Calculated properties

zinc-blende HgSe
functional: PBE0
remark: without LO-TO splitting
top optical phonon: 118 cm-1
experimental value: highest zone-centre phonon = 133 cm⁻¹ (90 K, Raman scattering)

rock-salt CrN (Fm-3m)
functional: r2SCAN+rVV10
remark: without LO-TO splitting
top optical phonon: 393 cm-1
experimental value: CrN (Fm-3m): highest zone-centre phonon = 403 cm⁻¹ (film, 300 K, far-infrared ellipsometry)

zinc-blende CdTe (F-43m)
functional: HSEsol
remark: without LO-TO splitting
top optical phonon: 144 cm-1
experimental value: highest zone-centre phonon = 141 cm⁻¹ (Raman scattering)

γ-CuCl
functional: r2SCAN+rVV10
remark: without LO-TO splitting
top optical phonon: 167 cm-1
experimental value: highest zone-centre phonon = 166 cm⁻¹ (4.2 K, inelastic neutron scattering)

rock-salt RbF (Fm-3m)
functional: revPBE+D3
remark: without LO-TO splitting
top optical phonon: 136 cm-1
experimental value: highest zone-centre phonon = 156 cm⁻¹ (far-infrared reflection)

Cs2SnI6 double perovskite
functional: vdW-DF-cx
remark: without LO-TO splitting
top optical phonon: 157 cm-1

BiTeI (P3m1)
functional: HSEsol
remark: without LO-TO splitting
top optical phonon: 156 cm-1
experimental value: highest zone-centre phonon = 150 cm⁻¹ (trigonal layered ambient-pressure phase, single crystal, polarised Raman spectroscopy)

zinc-blende GaN (F-43m)
functional: DFT (PBEsol)
remark: without LO-TO splitting
top optical phonon: 537 cm-1
experimental value: highest zone-centre phonon = 552 cm⁻¹

wurtzite BeO (P6_3mc)
functional: vdW-DF-cx
remark: without LO-TO splitting
top optical phonon: 868 cm-1
experimental value: highest zone-centre phonon = 1097 cm⁻¹ (bromellite, Raman)

B1 KI
functional: HSEsol
remark: without LO-TO splitting
top optical phonon: 99 cm-1
experimental value: KI (Fm-3m): highest zone-centre phonon = 101 cm⁻¹ (film, far-infrared transmission)

RbCoF3 (Pm-3m)
functional: DFT (PBE)
remark: without LO-TO splitting
top optical phonon: 326 cm-1
experimental value: highest zone-centre phonon = 372.6 cm⁻¹ (infrared reflectivity fit)

CdCl2 (R-3m)
functional: optB88-vdW
remark: without LO-TO splitting
top optical phonon: 223 cm-1

rock-salt TiN
functional: PBE+D3
remark: without LO-TO splitting
top optical phonon: 538 cm-1

9R-BaRuO3
functional: r2SCANh
remark: without LO-TO splitting
top optical phonon: 677 cm-1
experimental value: highest zone-centre phonon = 625 cm⁻¹ (9-layer polytype, single crystal, 300 K, Raman scattering)

β-Bi2Mo2O9
functional: HSE06 hybrid DFT
remark: without LO-TO splitting
top optical phonon: 970 cm-1

Mg2Si (Fm-3m)
functional: PET-OMat, harmonic, on a structure that the potential relaxed and DFT didn't
remark: without LO-TO splitting
top optical phonon: 276 cm-1
experimental value: highest zone-centre phonon = 266.9 cm⁻¹ (300 K, infrared-active TO mode)

NaCl-type RbBr
functional: AM05
remark: without LO-TO splitting
top optical phonon: 74 cm-1
experimental value: RbBr (Fm-3m): highest zone-centre phonon = 88 cm⁻¹ (film, far-infrared transmission)

corundum-type Mg4Ta2O9 (P-3c1)
functional: r2SCAN+D3
remark: without LO-TO splitting
top optical phonon: 825 cm-1
experimental value: highest zone-centre phonon = 823 cm⁻¹ (powder, 84 K, Raman scattering)

Nb3Br8 (R-3m)
functional: BLYP
remark: it relaxed far from the starting structure; without LO-TO splitting
top optical phonon: 278 cm-1
experimental value: highest zone-centre phonon = 310 cm⁻¹ (300 K, polarized Raman scattering)

AlSb (F-43m)
functional: vdW-DF-cx
remark: without LO-TO splitting
top optical phonon: 311 cm-1
experimental value: highest zone-centre phonon = 319 cm⁻¹ (infrared reststrahlen reflectivity)

zircon-type LuVO4 (I41/amd)
functional: vdW-DF-cx
remark: without LO-TO splitting
top optical phonon: 904 cm-1
experimental value: highest zone-centre phonon = 899 cm⁻¹ (Raman)

stannite-type Cu2CoSnS4
functional: r2SCAN, harmonic
remark: without LO-TO splitting
top optical phonon: 343 cm-1

CuAs2O4 (P4_2/mbc)
functional: rVV10
remark: without LO-TO splitting
top optical phonon: 704 cm-1
experimental value: highest zone-centre phonon = 810 cm⁻¹ (micro-Raman)

zircon-type YVO4
functional: r2SCAN meta-GGA
remark: without LO-TO splitting
top optical phonon: 914 cm-1
experimental value: highest zone-centre phonon = 891.1 cm⁻¹ (Raman)

alpha-Ti3AlC2
functional: AM05
remark: without LO-TO splitting
top optical phonon: 675 cm-1
experimental value: highest zone-centre phonon = 663 cm⁻¹ (by Raman scattering)

calomel (HgCl)
functional: r2SCAN meta-GGA
remark: without LO-TO splitting
top optical phonon: 270 cm-1
experimental value: highest zone-centre phonon = 279 cm⁻¹ (Raman and infrared spectroscopy)

bismoclite (BiOCl)
functional: HSEsol
remark: without LO-TO splitting
top optical phonon: 504 cm-1

rock-salt CaS (Fm-3m)
functional: SCAN
remark: without LO-TO splitting
top optical phonon: 230 cm-1
experimental value: highest zone-centre phonon = 229 cm⁻¹ (single crystal, infrared reflection)

HgTe (F-43m)
functional: MS2
remark: without LO-TO splitting
top optical phonon: 107 cm-1
experimental value: HgTe (zinc blende, F-43m): highest zone-centre phonon = 116 cm⁻¹ (film, 1.5 K, resonant Raman scattering)

T′-Nd2CuO4 (I4/mmm)
functional: PBEsol, harmonic, on the crystal relaxed again in that
remark: without LO-TO splitting
top optical phonon: 513 cm-1
experimental value: highest zone-centre phonon = 511 cm⁻¹ (tetragonal T' structure, single crystal, infrared reflectivity)

zinc-blende GaP
functional: BEEF-vdW
remark: without LO-TO splitting
top optical phonon: 342 cm-1
experimental value: highest zone-centre phonon = 365 cm⁻¹ (zincblende, quoted experimental phonon frequency)

monoclinic Ga2S3
functional: PET-MAD, harmonic, on a structure that the potential relaxed and DFT didn't
remark: without LO-TO splitting
top optical phonon: 400 cm-1
experimental value: highest zone-centre phonon = 407 cm⁻¹ (powder, Raman scattering)